MgZrGa2 [P4/mmm] / r²SCAN / cell volume per atom: 17.8 Å³/atom
BaCuBi [P63/mmc] / r²SCAN+rVV10 / cell volume per atom: 30.2 Å³/atom [experimental value: volume 30.43 Å³/atom (diffraction)]
Mo2Be3B2 [C2/m] / r²SCAN / cell volume per atom: 9.3 Å³/atom
CdInGeAs3 [Cm] / r²SCAN+rVV10 / cell volume per atom: 26.1 Å³/atom
Dy4Se3 [R-3m] / r²SCAN+rVV10 / cell volume per atom: 25.0 Å³/atom
RbLa20Ag3S32 [I-4] / r²SCANh / cell volume per atom: 24.1 Å³/atom
VMoO2 [Pc] / r²SCAN+U+rVV10 / cell volume per atom: 12.5 Å³/atom
ErGaO3 [P63cm] / r²SCAN / cell volume per atom: 12.0 Å³/atom
A15 W / r²SCAN / cell volume per atom: 16.1 Å³/atom [experimental value: volume 16.42 Å³/atom (diffraction)]
KInO2 [R-3m] / r²SCAN+rVV10 / cell volume per atom: 14.3 Å³/atom
ZnBeO2 [Pna21] / r²SCAN / cell volume per atom: 9.0 Å³/atom
Pd2S [Pnma] / r²SCAN / cell volume per atom: 16.0 Å³/atom
C15 YIr2 [Fd-3m] / r²SCAN+rVV10 / cell volume per atom: 17.7 Å³/atom [experimental value: volume 17.58 Å³/atom (diffraction)]
Ca16Ge15SbO48 [P-1] / r²SCANh / cell volume per atom: 10.5 Å³/atom
AuO [C2/m] / r²SCAN+rVV10 / cell volume per atom: 14.9 Å³/atom
double perovskite LiLa2RuO6 / r²SCAN / cell volume per atom: 12.3 Å³/atom [experimental value: volume 12.20 Å³/atom (diffraction)]
IrCu3 [Pm-3m] / r²SCAN / cell volume per atom: 12.2 Å³/atom
TmCu4Be [R3m] / r²SCAN / cell volume per atom: 13.2 Å³/atom
YSc15In32O72 [P3] / r²SCAN / cell volume per atom: 12.5 Å³/atom
Ag2CdSiTeSe3 [P1] / r²SCAN+rVV10 / cell volume per atom: 26.3 Å³/atom
Sr2Ca(PO4)2 [R-3m] / r²SCAN / cell volume per atom: 12.4 Å³/atom
InSnBr3 [R3c] / r²SCAN / cell volume per atom: 37.6 Å³/atom
PdCrO2 delafossite / r²SCAN / cell volume per atom: 11.2 Å³/atom
WRh2Zn [I4/mmm] / r²SCAN / cell volume per atom: 14.0 Å³/atom
NaCu7In8S16 [I-4] / r²SCANh / cell volume per atom: 21.7 Å³/atom
HfSiO4 [F-43m] / r²SCAN / cell volume per atom: 22.9 Å³/atom [experimental value: HfSiO4 (I41/amd): volume 10.73 Å³/atom (diffraction)]
InGaAsP [R3m] / r²SCAN / cell volume per atom: 24.2 Å³/atom
Sr6VO8 [Fm-3m] / r²SCAN / cell volume per atom: 16.7 Å³/atom
MgCdZn2O4 [Pm] / r²SCAN / cell volume per atom: 12.8 Å³/atom
Ag2ZnGeTe4 [I-4] / HSE / cell volume per atom: 30.8 Å³/atom
Er2SnTe [I41/amd] / r²SCAN+rVV10 / cell volume per atom: 28.6 Å³/atom
Y16Hf15SiO56 [R-3m] / r²SCAN / cell volume per atom: 12.8 Å³/atom